DFT results

CsRu2S2 (space group I4/mmm) / DFT-PBE / net magnetic moment: 0.0 μB per atom
ErRuSi (space group Pnma, orthorhombic) / DFT-r2SCAN (remark: 4f moments left out) / net magnetic moment: 0.0 μB per atom [measured: saturation moment per atom = 2.1 μB (orthorhombic, 3 K, magnetization)]
CdI2-type MgI2 (space group P-3m1) / r2SCAN+rVV10 / net magnetic moment: 0.0 μB per atom
La$_2$RhCuPb (space group Pmc2$_1$, orthorhombic) / DFT-r2SCAN / net magnetic moment: 0.0 μB per atom
calcite-type indium orthoborate (space group R$\bar{3}$c, rhombohedral) / vdW-DF-cx / net magnetic moment: 0.0 μB per atom
CuZnS$_2$ (space group P$\bar{4}$m2, tetragonal) / DFT-r2SCAN / net magnetic moment: 0.0 μB per atom
Na2SrCl4 (space group Pbam) / r2SCAN+rVV10 / net magnetic moment: 0.0 μB per atom
Ni$_3$GaTe$_2$ (space group P6$_3$/mmc, hexagonal) / DFT-r2SCAN / net magnetic moment: 0.0 μB per atom
LiAuF$_6$ (lithium hexafluoroaurate) (space group R$\bar{3}$, rhombohedral) / DFT-r2SCAN / net magnetic moment: 0.0 μB per atom
AlAsO$_4$ (aluminium arsenate) (space group Cmmm, orthorhombic) / DFT-r2SCAN / net magnetic moment: 0.0 μB per atom
CaI2 (space group P-3m1) / r2SCAN+rVV10 / net magnetic moment: 0.0 μB per atom
LiAlTe$_2$ (lithium aluminum telluride) (space group Pnma, orthorhombic) / r2SCAN+rVV10 / net magnetic moment: 0.0 μB per atom
Rh2InGe (space group Pmmn) / DFT-PBEsol / net magnetic moment: 0.0 μB per atom
Y$_2$ThPd (space group Pnma, orthorhombic) / DFT-r2SCAN / net magnetic moment: 0.0 μB per atom
Er$_3$Pt$_2$ (space group R$\bar{3}$, rhombohedral) / DFT-r2SCAN (remark: 4f moments left out) / net magnetic moment: 0.0 μB per atom
NiPtSn$_2$ (space group P$\bar{3}$m1, trigonal) / DFT-r2SCAN / net magnetic moment: 0.0 μB per atom
RbSiHS (space group P2$_1$/m, monoclinic) / r2SCAN+rVV10 / net magnetic moment: 0.0 μB per atom
BaCuBi (space group P6$_3$/mmc, hexagonal) / DFT-r2SCAN / net magnetic moment: 0.0 μB per atom
MgIrP (space group Pnma) / DFT-r2SCAN / net magnetic moment: 0.0 μB per atom
CuScS$_2$ (space group P2/m, monoclinic) / r2SCAN+rVV10 / net magnetic moment: 0.0 μB per atom
La$_5$Ni$_2$Ir$_3$ (space group Immm, orthorhombic) / r2SCAN+rVV10 / net magnetic moment: 0.0 μB per atom
CaScAu$_2$ (space group Fm$\bar{3}$m, cubic) / r2SCAN+rVV10 / net magnetic moment: 0.0 μB per atom
ThMg (space group Pm-3m) / DFT-r2SCAN / net magnetic moment: 0.0 μB per atom
LiOs (space group P-6m2) / DFT-PBE / net magnetic moment: 0.0 μB per atom
Mn$_2$B (dimanganese boride) (space group I4/mcm, tetragonal) / DFT-PBE / net magnetic moment: 0.0 μB per atom
BaSbS$_3$ (space group P2$_1$/c, monoclinic) / r2SCAN+rVV10 / net magnetic moment: 0.0 μB per atom
K2NiF4-type Rb2ZnF4 (space group I4/mmm) / DFT-r2SCAN / net magnetic moment: 0.0 μB per atom
NaTlBeF$_4$ (space group I$\bar{4}$, tetragonal) / DFT-r2SCAN / net magnetic moment: 0.0 μB per atom
CaPb(BO$_3$)$_2$ (space group R$\bar{3}$, rhombohedral) / HSE06+D3 / net magnetic moment: 0.0 μB per atom
α-germanium monoselenide / rev-vdW-DF2 / net magnetic moment: 0.0 μB per atom
BiCuO2 (space group P21/m) / r2SCAN+rVV10 / net magnetic moment: 0.0 μB per atom
YCoGaGe$_2$ (space group I4mm, tetragonal) / DFT-r2SCAN / net magnetic moment: 0.0 μB per atom